{"compound": "Na3GeTaSi3O12", "space_group": "Ia-3", "method": "r²SCAN", "volume [Å³ per atom]": 10.6}
{"compound": "Li2FeSiO4", "space_group": "Pmn2_1", "method": "r²SCAN", "volume [Å³ per atom]": 10.2, "observed": "volume 10.44 Å³/atom (diffraction)"}
{"compound": "Mn5Ga3", "space_group": "Cmmm", "system": "u: 6.0, j: 0.3, double counting: fixed, bands: r2scan, kelvin: 600, wavelength: 5000", "method": "r2SCAN+DMFT at 600 K with U = 6 eV, J = 0.3 eV and a fixed double counting", "paramagnet's gap in DMFT's optics [eV]": 0.0, "reflectance at 5000 nm by DMFT [%]": 88, "absorption coefficient at 5000 nm by DMFT [per μm]": 35.6, "weight of the conductivity under 0.5 eV by DMFT, as a share of the bands' [%]": 81, "solar absorptance of a metal's flat surface by DMFT [%]": 41.5, "daylight transmittance of a metal's 10 nm film by DMFT [%]": 27}
{"compound": "Na2AsTe2 (012)", "space_group": "P2_12_12_1", "method": "r2SCAN+rVV10", "surface energy [J/m²]": 0.33}
{"compound": "Cu2Ga2Te3Se", "space_group": "C2", "method": "r²SCAN", "shear modulus [GPa]": 29, "Young's modulus [GPa]": 75}
{"compound": "Sr4SiP4", "space_group": "P-43n", "method": "r2SCAN+rVV10", "shear modulus [GPa]": 34, "Young's modulus [GPa]": 85}
{"compound": "In2AlN3", "space_group": "Cmc2_1", "method": "r2SCAN+rVV10", "formation energy [eV per atom]": -0.58}
{"compound": "Tb4PdGa12", "space_group": "Im-3m", "method": "r2SCAN, from the optical spectrum", "plasma energy of the free electrons [eV]": 3.66}
{"compound": "chalcopyrite AgInS2", "space_group": "I-42d", "method": "r²SCAN", "magnetic moment [μB per atom]": 0.00}
{"compound": "NiIrSi (210)", "space_group": "Pnma", "system": "spin-restricted", "method": "r²SCAN", "surface energy [J/m²]": 1.87}
{"compound": "Ti2NbPd", "space_group": "Fm-3m", "method": "r2SCAN+rVV10, for the best-conducting or the mean polarisation", "remark": "above a zero of ε1 at 1.76 eV that is too damped to count", "energy of the lowest plasmon for the best-conducting or the mean polarisation [eV]": 9.98}
{"compound": "Er3InN", "space_group": "Pm-3m", "system": "(210) surface", "method": "r²SCAN", "work function [eV]": 3.36}